Simulation summary

Cs₂OsO₂Cl₄ [C2/m, #12] by r2SCANh → cell volume per atom 27.2 Å³/atom
Cs₃Bi₂Br₉ [P3̄m1, #164], (0001) biaxial strain, ε = -3% by DFT-PBEsol → cell volume per atom 36.6 Å³/atom; vs experimental value: unstrained Cs3Bi2Br9 (P-3m1): volume = 38.79 Å³/atom (diffraction)
HfTi₂SnC₄ [P3m1, #156] by DFT-PBEsol → cell volume per atom 14.0 Å³/atom
NaCuC₂ [P4/mmm, #123] by PET-OMAD-S (machine-learned potential) → cell volume per atom 17.0 Å³/atom
BaSrPt₂Ga₂ [P3̄m1, #164] by DFT-PBEsol → cell volume per atom 24.3 Å³/atom
Nb₆InBi [Pm3̄, #200] by hybrid DFT (HSE06) → cell volume per atom 18.7 Å³/atom
Y₂GeC [R3̄m, #166] by r2SCAN+SOC → cell volume per atom 20.8 Å³/atom
YScS₄ [P1̄, #2] by DFT-PBEsol → cell volume per atom 20.5 Å³/atom